a (110)-oriented La₃RhSe₂ surface (I4/mmm, no. 139) (12.1 Å slab) was studied in hybrid DFT (HSE06), where its calculated band gap equals 0.00 eV.
Within DFT (r2SCAN), a (110)-oriented Zr₅NO₂ surface (C2/c, no. 15) (9.8 Å slab) is found to have a work function of 3.12 eV.
Within DFT (r2SCAN), substitutional Cr on the vanadium site (8-fold site) in MgV₄O₁₀ (Amm2, no. 38) (with 12.5% chromium) is found to have a lattice constant a of 11.16 Å, a lattice constant b of 3.596 Å, a lattice constant c of 10.04 Å, a mean distance from the doped site to its nearest neighbour of 1.543 Å and a change in volume per atom of -0.201 %.
A neutral Ir monovacancy in IrRh (R3̄m, no. 166) (supercell of 32 atoms, under rhodium-rich conditions) was studied in hybrid DFT (HSE06) (remark: doubtful: it includes the strain energy of another functional's geometry), where its formation energy equals 2.04 eV.
Experimentally, bulk SrSn4 (Cmcm) has a band gap of 0 eV (a metal, no gap). a (110)-oriented SrSn₄ surface (Cmcm, no. 63) (13.7 Å slab) was studied in hybrid DFT (HSE06), where its calculated band gap equals 0.00 eV.
A free-standing 2D crystal of RhTeBr (P2₁/m, no. 11) (4 ML) was studied in HSE12s, where its ionization potential equals 6.43 eV.
Within DFT (r2SCAN), a (112̄0)-oriented YHfN₂ surface (R3̄m, no. 166) (4.9 Å slab) is found to have a mean distance to the nearest neighbour of 2.237 Å, a distance between the film's outermost nuclei of 3.486 Å and a shortest distance between two atoms of 2.164 Å.
RuIr (P3̄m1, no. 164) was studied in r²SCAN+rVV10 (remark: doubtful: it includes the strain energy of another functional's geometry), where its formation energy equals -0.02 eV/atom.
Within DFT (PBEsol), a (010)-oriented iridium monosilicide surface (P2₁/c, no. 14) (11.4 Å slab) is found to have a surface energy of 2.28 J/m2.
O substituting for F in CaTiF6 (Fm-3m) (1 in 24) was studied in DFT (r2SCAN), where its lattice constant a equals 8.273 Å, its mean distance from the doped site to its nearest neighbour equals 1.896 Å and its change in volume per atom equals 0.588 %.
Within PET-OMat-S (machine-learned potential), substitutional Pt on the Co site in ZrCo₄Au (F4̄3m, no. 216) (1 out of 16) is found to have a substitution energy of -0.63 eV.
As measured, undoped BeS (F-43m) has a band gap of 5.5 eV. Substitutional Bi on the S site in B3 beryllium sulfide (1 out of 27) was studied in hybrid DFT (HSE06), where its calculated widest gap near the Fermi level equals 1.887 eV, its calculated gap between filled and empty levels equals 0.000 eV, its net spin moment of the cell equals 1 μB and its largest spin moment on one atom equals 0.339 μB.
In the lab, MnGeO3 (C2/c) shows a = 9.914, b = 9.273, c = 5.274 Å (298 K, neutron powder diffraction, on the paper's own axes). Within DFT (r2SCAN), manganese metagermanate (C2/c, no. 15) (remark: not the ground state) is found to have a lattice constant a of 9.926 Å, a lattice constant b of 9.258 Å and a lattice constant c of 5.278 Å.
Substitutional Zn on the Ga site in GaAl₂BN₄ (I4̄, no. 82) (1 out of 5) was studied in DFT (LDA) (remark: doubtful: the moment doesn't fit the electron count, so bands are partly filled on this k-mesh), where its net spin moment of the cell equals 0.749 μB and its largest spin moment on one atom equals 0.077 μB.
Within DFT (PBEsol), Sn substituting for Bi in CaCuBi (P63mc) (1 in 8) is found to have a density of states within about 0.4 eV of the Fermi level of 0.148 states/eV per atom.
Substitutional Zn on the Mg site (site 2 of 3) in Ba₂Mg₄InGa₃ (P4̄m2, no. 115) (1 out of 16) was studied in DFT (r2SCAN), where its substitution energy equals 0.09 eV.